AlNbO4 [I41md], temperature: 300 K; r2SCAN; κL along a 4.3 W/m-K; lattice thermal conductivity along [010] 4.3 W/m-K; lattice thermal conductivity along the c axis 3.2 W/m-K; vs experiment: AlNbO4 (C2/m): thermal conductivity 2 W/(m K) (polycrystal, 90.6% dense, 298 K, laser flash with DSC heat capacity)